Computed values

Calculations on Cl₃MgNa (space group Pnma) with DD-RSH-CAM yield a computed E_gap of 8.5 eV.
With HSE06, we obtain for ThSnNSeI (space group Pmmn) a computed E_gap of 1.3 eV.
Calculations on AgCuGa₂O₄ (space group P6̄m2) with HSE06 yield a computed E_gap of 1.6 eV.
With B3LYP, we obtain for MgAu2O4 (space group I41/a) a computed E_gap of 3.3 eV.
With HSE06, we obtain for BaNiP2O7 (space group Pnma) a computed E_gap of 3.5 eV.
With HSE06+D3, we obtain for Al₂GeSb₄Zn (space group I4̄2m) a computed E_gap of 0.9 eV.
With HSE06, we obtain for AgBaDyTe₃ (space group Cmcm) (remark: 4f levels left out) a computed E_gap of 1.3 eV.
Calculations on zeta-O₅V₂ with HSE06 yield a computed E_gap of 2.9 eV. Experiment gives O5V2 (orthorhombic layered (Pmmn)) an optical gap of 2.3 eV (single crystal, 300 K, transmission EELS).